compound & symmetry & case & functional & result & experimental value \\
\hline
Bi1 Ce1 Pt1 & F-43m, no. 216 & - & GGA-PBEsol & volume 26 Å³ per atom & - \\
Te4 V3 & P63/m, no. 176 & - & r²SCAN & density of states within about 0.4 eV of the Fermi level 0.584 states/eV per atom & - \\
phenacite-type Ge3N4 & - & (0001)-plane biaxial strain: -1.2% & HSE06@PBE & calculated band gap 3.7 eV & - \\
Ge1 O8 Ti2 V1 & Cmm2, no. 35 & in the HfTi2VO8 lattice & revPBE & net moment 0.1 μB per atom & - \\
Si11 Sn1 & C222, no. 21 & (001)-plane biaxial strain: +0.75% & PET-MAD-S 1.6 (machine-learned potential) & energy relative to the unstrained cell 0.978 meV/atom; mean in-plane stress, positive in tension 1.276 GPa & - \\
K1 Mn4 Na1 O9 & C2/m, no. 12 & - & r²SCAN & net moment 0.8 μB per atom & - \\
Al1 Mo1 N2 & P-3m1, no. 164 & - & GGA-PBEsol & volume 9 Å³ per atom & - \\
Hf1 O8 Si2 Zr1 & Pm, no. 6 & in the HfZrTi2O8 lattice & GGA-PBE & calculated band gap 3.7 eV & - \\
Fe2 Ir1 Pd1 & P4/mmm, no. 123 & (001)-plane biaxial strain: +1.6% & GGA-PBE & lattice constant a 2.796 Å; lattice constant c 7.039 Å; density 12.38 g/cm³; mean distance to the nearest neighbour 2.626 Å; shortest distance from Pd to its first shell of neighbours 2.690 Å; longest distance from Pd to its first shell of neighbours 2.796 Å & - \\
Al1 Co1 Mn1 Nb1 & F-43m, no. 216 & (001)-plane biaxial strain: -1.5% & r²SCAN & lowest optical phonon at the zone centre (negative if imaginary) 236.9 cm⁻¹ & - \\
Er1 Na3 O8 V2 & P21/c, no. 14 & - & PBE+U & volume 14 Å³ per atom & - \\
alpha-Ga2O3 & R-3c & -1% biaxial strain in the (0001) plane & GGA-PBEsol & energy relative to the unstrained cell 3.039 meV/atom; mean in-plane stress, positive in tension -4.717 GPa & - \\
rock-salt HfC & Fm-3m & - & GGA-PBEsol & density of states within about 0.2 eV of the Fermi level 0.144 states/eV per atom; shear modulus (Hill average) 192.2 GPa; Young's modulus (Hill average) 461.1 GPa; elastic constant C11 556.0 GPa; elastic constant C12 105.4 GPa; elastic constant C44 172.8 GPa & shear modulus 193 GPa (polycrystal, 298 K, C/Hf 0.967, adjusted to zero porosity), Young's modulus 420 GPa (rocksalt, 298 K), C11 500 GPa, C12 114 GPa (B1 NaCl, 298 K), C44 180 GPa \\
C2 Si1 Ta1 & R3m, no. 160 & - & GGA-PBE & density of states within about 0.2 eV of the Fermi level 0.388 states/eV per atom; mean Fermi velocity 3.654 10⁵ m/s & - \\
Ru3PtTiSi5 & P4mm & on the lattice of Ru3PtNiSi5 & r²SCAN & density of states within about 0.2 eV of the Fermi level 0.240 states/eV per atom & - \\
Cd1 Ga4 O8 Zn1 & F-43m, no. 216 & - & SevenNet-l3i5 (machine-learned potential) & volume 11 Å³ per atom & - \\